DFT results

Formula & Symmetry & System & experiment & Method & Cell volume per atom [Å^3/atom] \\
\hline
cubic BaFeO3 & Pm-3m & - & BaFeO3 (R3m): volume 13.08 Å³/atom (293 K, diffraction) & PBE & 12.5 \\
ordered Si2.75Ge0.25N4 & P1 & +2% uniaxial strain parallel to [001] & - & PBEsol & 10.8 \\
Ba2TiZrO6 & P4/mmm & at 4.5 GPa & - & PET-OMAD-S (machine-learned potential) & 13.3 \\
GeSiCSn & P3m1 & at 1 GPa & - & rev-vdW-DF2 & 18.2 \\
ZrTa3Si2 & Pmc2_1 & - & - & PET-MAD-S 1.6 (machine-learned potential) & 16.7 \\
Mg2GeO2S2 & Cm & - & - & PBEsol & 15.1 \\
gold (Au) & - & - & volume 16.96 Å³/atom (diffraction) & LDA & 16.6 \\
Ni3AgCu2Sn2 & Cmmm & (100) biaxial strain, ε = -0.8% & - & PBE & 14.4 \\
SnGeSeTe & R3m & - & - & rVV10 & 29.3 \\
gamma-TiH & P42/mmc & -2.4% biaxial strain in the (001) plane & - & PBEsol & 9.4 \\
V2TiC3 & P-3m1 & - & - & PET-MAD-S 1.6 (machine-learned potential) & 9.3 \\
AuCu5I6 & P3m1 & - & - & MACE-MPA-0 (machine-learned potential) & 29.1 \\
AuBiZr2O6 & P4/mmm & at 3 GPa & - & PBEsol & 13.3 \\
CsLiZnF4 & P4/mmm & - & - & PBE & 17.2 \\
Cd5S3SeTe & Imm2 & P = 8 GPa & - & PET-OMat-S+D3(BJ) (machine-learned potential) & 24.6 \\
PtHf & P4/mmm & - & PtHf (Pm-3m): volume 16.85 Å³/atom (diffraction) & PBEsol & 17.6 \\